compound  space group  case  functional  remark  calculated VBM–CBM gap [eV]  experiment
Cs2PbO3  Cmc21, #36  -  rev-vdW-DF2  -  1.41  -
NbTi3Si4  Pmmm, #47  -  PW91  -  0.00  -
HfS2  P-3m1, #164  using the HfSe2 cell parameters  WC  -  1.20  unstrained HfS2 (P-3m1): band gap = 2.02 eV (300 K, transmittance and thermoreflectance)
Pb2HgSe3  P-3m1, #164  under 3 GPa pressure  PBE  doubtful: the gap is so narrow that the bands may be crossed or inverted  0.05  -
HfZrGeSiO8  I-4, #82  -  HSE06  -  6.16  -
BaCaZr2O6  Fm-3m, #225  -  HSE03  -  4.53  -
SnSiC2  P3m1  -1.2% biaxial strain in the (0001) plane  PBE  -  1.03  -
ZrHfMo4N6  P-3m1, #164  ε_[0001] = -3%, uniaxial  LDA  -  0.00  -
Mg2ZnO3  P-3m1, #164  -  GW (G₀W₀@PBE)  -  4.85  -
Ba2TaSnO6  P4/mmm, #123  +4.5% (001) biaxial strain  PBEsol  -  0.00  -
SnZnSe2  R-3m  -  B3LYP  doubtful: the step to a band edge, which was taken from another method's bands, may not hold here  0.98  -
TaN  P63mc, #186  -  HSEsol+SOC  -  0.00  TaN (ε, hexagonal, P-62m): band gap = 0 eV (a metal, no gap)
low cristobalite (SiO2)  -  ε_[100] = -1.2%, uniaxial  PBE0@PBE  -  8.21  unstrained SiO2 (phase not stated): band gap = 9.0 eV (indirect)
MgCd2ZnO4  P3m1, #156  -  HSE06  -  1.80  -
Hf3N2  R3m, #160  +1.5% (0001) biaxial strain  PBEsol  -  0.00  -
brookite TiO2  -  +1.2% (001) biaxial strain  HSE06  -  3.77  unstrained TiO2 (brookite, Pbca): band gap = 3.0 eV
Ga3PAs2  Cm  -  HSE06@PBE  -  1.32  -
Ge5Sn3  P3m1  -3.6% uniaxial strain along [0001]  PBE0  doubtful: the step to a band edge, which was taken from another method's bands, may not hold here  0.28  -
alpha-BiFeO3  -  +2.25% biaxial (0001) strain at constant perpendicular cell length  PBEsol  -  0.92  -
Cs2Ni3P2I2  Fmm2  at 2 GPa  TASK  -  1.45  -
PbSb2O6-type SrSb2O6  P-31m, #162  -3.6% (0001) biaxial strain  PBE0@PBE  -  5.85  unstrained SrSb2O6 (P-31m): band gap = 5.0 eV (powder, optical)
SnSiO4  Cmmm, #65  -2% (001) biaxial strain  PBE+D3(BJ)  -  2.04  -
MnMoCN  P-6m2, #187  -  PBEsol  -  0.00  -
NbGe2  I4/mmm, #139  under 9 GPa pressure  LDA  -  0.00  NbGe2 (CrSi2 type, P6222) at ambient pressure: band gap = 0 eV (metallic, no gap)